First-principles data

PBEsol run on TaC (F-43m), (110) surface, 6.8 Å film finished: valence band maximum below the vacuum level = 4.27 eV
LDA run on (101̄0)-oriented wurtzite CdO surface, 15.5 Å thin film finished: valence band maximum below the vacuum level = 5.89 eV
PBEsol run on (010)-oriented ScIn₂AlN₄ surface (Cm, monoclinic), 8.5 Å thin film finished: valence band maximum below the vacuum level = 4.92 eV
PBE+D3(BJ) run on BiSbN₂F₂ (C2/c, monoclinic), ultrathin sheet, 2-layer finished: valence band maximum below the vacuum level = 6.46 eV
PBEsol run on (110)-oriented SiO₂ surface (C222₁, orthorhombic), 4.4 Å thin film finished: valence band maximum below the vacuum level = 8.37 eV [experiment: SiO2 (amorphous): ionisation energy 9.4 eV]
HSE06 run on InGaP2 (P3m1), (11-20) surface, 4.0 Å film finished: valence band maximum below the vacuum level = 6.13 eV
RPBE run on Hf₃SnSe₂S₆, neutral V_Se defect in a sheet, supercell size: 36 atoms finished: valence band maximum below the vacuum level = 5.98 eV
HSE06@PBE run on γ-GaSe (R3m), sheet, 3 layers finished: valence band maximum below the vacuum level = 5.67 eV [experiment: GaSe (P-6m2): ionisation energy 5.4 eV (ultraviolet photoemission in ultrahigh vacuum)]
LDA run on α-cristobalite-like CO2 (P41212), (100) surface, 6.1 Å film finished: valence band maximum below the vacuum level = 9.68 eV
PBE run on (112̄0)-oriented GeSi₅ surface (P3m1, trigonal), H-terminated 3.9 Å slab finished: valence band maximum below the vacuum level = 5.10 eV
HSEsol run on (001)-oriented rutile SnO₂ surface, 8.0 Å thin film finished: valence band maximum below the vacuum level = 7.75 eV [experiment: SnO2 (P42/mnm): ionisation energy 8.6 eV]
LAK run on CdPSe₃ (R3̄, rhombohedral), ultrathin sheet, 1 layer thick finished: valence band maximum below the vacuum level = 6.03 eV
PBE+D3(BJ) run on massicot (PbO), ultrathin sheet, 1 layer thick finished: valence band maximum below the vacuum level = 4.73 eV
LDA run on WMoSe4 (C2/m), sheet, 2 layers finished: valence band maximum below the vacuum level = 5.39 eV
PBEsol run on GeCrTe3, Sc substituting for Cr in a sheet, 1 in 6 finished: valence band maximum below the vacuum level = 5.02 eV
PBE run on SnZrS4, sheet finished: valence band maximum below the vacuum level = 6.47 eV
rev-vdW-DF2 run on ordered MoTe₁.₅S₀.₅ (Cm, monoclinic), ultrathin sheet, 2-layer (remark: doubtful) finished: valence band maximum below the vacuum level = 5.41 eV
r2SCAN run on (110)-oriented ordered Zn₀.₅Cd₀.₅O surface (P4/mmm, tetragonal), 4.5 Å thin film finished: valence band maximum below the vacuum level = 4.75 eV
PBEsol run on BiSbTe3, sheet finished: valence band maximum below the vacuum level = 5.14 eV
PBE run on (110)-oriented zircon-type ZrSiO₄ surface, 9.4 Å thin film finished: valence band maximum below the vacuum level = 7.84 eV
r2SCAN run on CaMoO4 (I41/a), (001) surface, 11.1 Å film finished: valence band maximum below the vacuum level = 7.73 eV
r2SCAN run on 3C-SiC (F-43m), (110) surface, 4.6 Å film, hydrogen-capped finished: valence band maximum below the vacuum level = 5.43 eV
HSE06@PBE run on (001)-oriented SnF₂ surface (P4₁2₁2, tetragonal), 8.5 Å thin film finished: valence band maximum below the vacuum level = 6.59 eV
LAK run on In6Se5S (Cm), sheet, 1 layer (remark: doubtful) finished: valence band maximum below the vacuum level = 6.37 eV
PBEsol run on B₆C₃SeS₂, ultrathin sheet (remark: doubtful) finished: valence band maximum below the vacuum level = 4.81 eV
PBE run on SnSSe, ultrathin sheet (remark: doubtful) finished: valence band maximum below the vacuum level = 6.09 eV
PBEsol run on (101̄0)-oriented ZrSiC₂ surface (P6₃mc, hexagonal), 5.7 Å thin film finished: valence band maximum below the vacuum level = 3.04 eV
HSEsol run on (010)-oriented ordered Sn₀.₂Ge₀.₈Te surface (Cm, monoclinic), 8.4 Å thin film finished: valence band maximum below the vacuum level = 4.85 eV
HSE06 run on (112̄0)-oriented PbCdSeTe surface (R3m, rhombohedral), 6.5 Å thin film finished: valence band maximum below the vacuum level = 5.41 eV
PBEsol run on SnGeBi4Se4Te4, sheet (remark: doubtful) finished: valence band maximum below the vacuum level = 4.93 eV
rev-vdW-DF2 run on 2H-WSSe (P6₃mc, hexagonal), ultrathin sheet, 1 layer thick (remark: doubtful) finished: valence band maximum below the vacuum level = 5.17 eV
PBEsol run on (100)-oriented β-Ga₂O₃ surface (C2/m, monoclinic), 17.9 Å thin film finished: valence band maximum below the vacuum level = 7.07 eV